PET-OMAD-S (machine-learned potential) run on ScTaO4 (space group C2/c, #15) finished: bulk modulus = 162 GPa
DFT-LDA run on Ni (space group Im-3m) finished: volume = 10.0 Å³/atom [measured: Ni (Fm-3m): volume = 10.94 Å³/atom (diffraction)]
GGA-PBEsol run on ordered Mg0.5Zn0.5SiN2 (space group P21, #4) finished: lattice constant a = 5.253 Å, lattice constant b = 5.021 Å, lattice constant c = 6.348 Å, density = 4.005 g/cm³, mean distance to the nearest neighbour = 1.820 Å, β of the conventional cell = 90.03 °
r²SCAN run on Pb3ZrTi2O9 (space group Cmmm), at 2.5 GPa finished: longest distance from Pb to its first shell of neighbours = 3.018 Å, change in volume = -1.420 %
GGA-PBEsol run on TiW6 (space group Fmmm, #69), +1.2% biaxial strain in the (001) plane finished: lattice constant a = 3.187 Å, lattice constant b = 4.528 Å, lattice constant c = 30.88 Å, density = 17.16 g/cm³, mean distance to the nearest neighbour = 2.715 Å, shortest distance from W to its first shell of neighbours = 2.708 Å
GGA-PBEsol run on CrMoAl8 (space group C2/m, #12) finished: volume = 14.8 Å³/atom
GGA-PBEsol run on OsNi2Si (space group Fm-3m, #225), on the lattice of FeNi2Si finished: magnetic moment = 0.00 μB/atom
rev-vdW-DF2 run on In2ClI (space group Amm2), -0.75% uniaxial strain along [010] finished: volume = 33.7 Å³/atom
GGA-PBE run on Cu4AlGa3O8 (space group P-3m1), -1.2% biaxial strain in the (0001) plane finished: strain normal to the (0001) plane = 0.468 %
PBE0 run on PBr3 (space group P63, #173), +0.5% biaxial strain in the (0001) plane finished: computed smallest direct gap = 4.779 eV
optB88-vdW run on Al4TeSeS2 (space group P3m1) finished: computed smallest direct gap = 1.374 eV
HSE06@PBE run on ordered Sn0.25Ge0.5Si0.25O2 (space group P-1, #2) finished: computed band gap = 3.69 eV
PBE0@PBE run on thortveitite-type Mg2As2O7, +3% biaxial strain in the (010) plane, other dimensions held finished: computed band gap = 5.51 eV
GGA-PBEsol run on Co2SnSi (space group Imm2), -3% biaxial strain in the (100) plane finished: density of states within about 0.4 eV of the Fermi level = 0.648 states/eV per atom
HSE run on Hf2ZrO6 (space group P-3m1, #164) finished: computed band gap = 5.28 eV
GGA-PBE run on CdHgZnS3 (space group P3m1), +1% biaxial strain in the (0001) plane finished: lowest optical phonon at the zone centre (negative if imaginary) = 31.47 cm⁻¹